Calculated properties

1. zirconium carbide Zr8C5 in R-3m: linear response in r2SCAN total EPC strength 0.22
2. (10-11) Ti5Si2N3 surface in R-3m: r²SCAN γ_surf 1.97 J m-2
3. cubic SrZrO3 in Pm-3m: PBE0 atomic volume 14.2 A^3/atom [measured: SrZrO3 (Pnma): volume 13.79 Å³/atom (diffraction)]
4. diamond-cubic germanium in Fd-3m: r2SCAN+rVV10 E_f 0.00 eV atom⁻¹
5. SnAs4O12 in Pbcn: r²SCAN modulus of rigidity (G) 40 GPa, Young's modulus 95 GPa
6. MgNb2O6 in Pbcn: PBE0 calculated VBM–CBM gap 6.07 eV [measured: optical gap 4.2 eV (single crystal, 15 K, optical absorption edge)]
7. Na4Cu3FeO8 in R-3m: r2SCANh magnetic moment per atom 0.00 μ_B/atom
8. AgMg2InS4 in Pmn21, temperature: 600, bands: hse06, carriers: electrons, doping: 19: strained cells' levels (r2SCAN, without spin-orbit coupling) conduction-band deformation potential 3.1 eV
9. magnesium cadmium sulfide Mg2CdS3 in Fdd2: r2SCAN+rVV10 mass per unit volume 3.06 g/cm3, decomposition energy (negative if stable) 39 meV/atom, cohesive energy (E_coh) 3.72 eV atom⁻¹
10. Sr3ZnON2 in P4/mmm: r²SCAN magnetic moment per atom 0.00 μ_B/atom
11. cobalt hafnium nitride CoHf6N4 in Cmcm: r2SCAN+rVV10 width of the photon-energy range with indefinite permittivity 0.00 eV, CIELAB chroma 6, CIELAB lightness 78, red–green coordinate a* 1, b* 6, lowest principal plasma energy 2.31 eV
12. Pr2SiO4(CN2) in P-1: r²SCAN lattice contribution to the thermal conductivity along a at 300 K (Boltzmann transport, r2SCAN functional) 2.74 W m⁻¹ K⁻¹, r2SCAN lattice thermal conductivity κ_L in the b direction at 300 K from the phonon Boltzmann equation 2.72 W m⁻¹ K⁻¹, lattice thermal conductivity along [001] at 300 K obtained by solving the BTE with r2SCAN force constants 2.16 W m⁻¹ K⁻¹, thermal-conductivity-weighted median phonon mean free path at 300 K from r2SCAN BTE calculations 17.4 nm, mean κ_lat at 300 K with no phonon–isotope scattering (r2SCAN phonon BTE) 2.47 W m⁻¹ K⁻¹, 4ph scattering rate Γ_4ph normalised by the total rate for heat-carrying modes at 300 K (BTE with r2SCAN force constants) 26.6 %
13. Sr-Mg-Al compound Sr2MgAl7 in P-4m2: r²SCAN E_f -0.25 eV atom⁻¹
14. HgIn4P4S in R3m: HSE calculated VBM–CBM gap 1.17 eV
15. La-Ni-Ga compound La2Ni3Ga in R-3m: r²SCAN atomic volume 17.6 A^3/atom
16. Bi2SeS2 in R-3m: r2SCAN+rVV10 lattice contribution to the thermal conductivity along a at 300 K (Boltzmann transport, r2SCAN functional) 3.11 W m⁻¹ K⁻¹, r2SCAN lattice thermal conductivity κ_L in the b direction at 300 K from the phonon Boltzmann equation 3.11 W m⁻¹ K⁻¹, lattice thermal conductivity along [001] at 300 K obtained by solving the BTE with r2SCAN force constants 0.92 W m⁻¹ K⁻¹, thermal-conductivity-weighted median phonon mean free path at 300 K from r2SCAN BTE calculations 31.1 nm, mean κ_lat at 300 K with no phonon–isotope scattering (r2SCAN phonon BTE) 2.39 W m⁻¹ K⁻¹, 4ph scattering rate Γ_4ph normalised by the total rate for heat-carrying modes at 300 K (BTE with r2SCAN force constants) 8.6 % [measured: Bi2SeS2 (Pnma): thermal conductivity 0.72 W/(m K) (polycrystal, 98% dense, 295 K, less the electrons' part, laser flash), thermal conductivity 0.87 W/(m K) (polycrystal, 99% dense, 295 K, less the electrons' part, laser flash)]
17. Na-Mg-Tl compound Na2MgTl in F-43m: r²SCAN width of the photon-energy range with indefinite permittivity 0.00 eV, CIELAB chroma 3, CIELAB lightness 87.7, red–green coordinate a* 2, b* 3, lowest principal plasma energy 4.86 eV
18. scandium tellurite in P2_1/c: r²SCAN atomic volume 15.2 A^3/atom [measured: volume 14.97 Å³/atom (298 K, diffraction)]
19. magnesium cobalt tantalum oxide Mg2CoTa2O8 in C2/c, temperature: 300: Boltzmann equation in the hybrid HSE06 mean relative phonon linewidth at 300 K (BTE, HSE06) 1.90 %, off-diagonal share of the lattice thermal conductivity at 300 K in an HSE06 BTE calculation 12.94 %
20. rock-salt TaC in Fm-3m: linear response in r2SCAN total EPC strength 0.96 [measured: electron–phonon coupling constant 0.62]
21. thulium copper germanide Tm3Cu4Ge4 in Immm: r2SCAN with the coupling to phonons electronic specific heat coefficient γ calculated with r2SCAN 5.11 mJ/(mol K²)
22. bismuth scandium sulfide BiScS3 in Pnma: r2SCAN, of the electrons alone, at long wavelengths optical refractive index 2.848, optical anisotropy Δn 0.214
23. magnesium mercury zinc oxide Mg14HgZnO16 in P4/mmm: HSE atomic volume 9.7 A^3/atom
24. Cu-Au-In compound Cu5Au6In in P2/m: r²SCAN B_0 146 GPa